formula	symmetry	system	theory	remark	bulk modulus [GPa]	measured
PbGe2Se3	P-3m1, #164	-	DFT-PBE	-	53	-
SrCd3O4	Pm-3m	-	PET-OMat-S (machine-learned potential)	-	108	-
CoPt2Ni9	P4/mmm	-	PET-OMat-S (machine-learned potential)	-	204	-
In6P3As2Sb	P1	-	MACE-MPA-0+D3(BJ) (machine-learned potential)	-	62	-
AuIn3	P4/mmm, #123	-	MACE-MPA-0 (machine-learned potential)	doubtful: it relaxed to a cell whose proportions differ from the given one's by over 8%	40	-
Zr2Cr2WRe	C2/m, #12	-	SevenNet-l3i5 (machine-learned potential)	-	193	-
ordered InGa0.5Al0.5O3	R3, #146	-	SevenNet-0 (machine-learned potential)	-	176	-
InSnPBr	R3m, #160	-	optB88-vdW	-	29	-
B1 HfN	-	-	DFT-PBEsol	-	291	bulk modulus 306 GPa (rock salt)
tetragonal ZrO2	-	-	DFT-PBEsol	-	191	ZrO2 (phase not stated): bulk modulus 212 GPa
Ti2MoNiSi4	Pm, #6	-	MACE-MPA-0 (machine-learned potential)	-	139	-
CaZn3O4	I-42m, #121	-	MACE-MPA-0 (machine-learned potential)	-	108	-
NbNi3	Pm-3m, #221	pressure: 7.5 GPa	DFT-PBEsol	-	262	-
InGaSe3	R32	-	DFT-r2SCAN	-	70	-
Sc2InGaO6	P-3m1	-	DFT-PBEsol	-	168	-
ordered Si0.5Ge0.5	R-3m, #166	-	optB88-vdW	-	71	-
ordered Ga0.75Al0.25N	Pm, #6	-	SevenNet-l3i5 (machine-learned potential)	-	177	-
AgVS2	C2/m, #12	-	MACE-MPA-0 (machine-learned potential)	-	57	-
SnS	Pnma, #62	-	DFT-PBEsol	-	38	bulk modulus 38.68 GPa (polycrystal, 97% dense, ultrasonic speeds)
RhCo	P-6m2, #187	-	DFT-PBE	-	217	-
Hf3ZrC3O	Pmmm, #47	-	MACE-MPA-0 (machine-learned potential)	-	261	-
InAs	Pa-3	-	PET-OMat-S (machine-learned potential)	-	46	InAs (phase not stated): bulk modulus 57.9 GPa (293 K, from single-crystal elastic constants)
TaNb3N4	Pmm2	-	PET-MAD-S 1.6 (machine-learned potential)	doubtful: it relaxed to a cell whose proportions differ from the given one's by over 8%	277	-
ordered HgSe0.25Te0.75	R-3m, #166	-	PET-OMAD-S (machine-learned potential)	-	59	-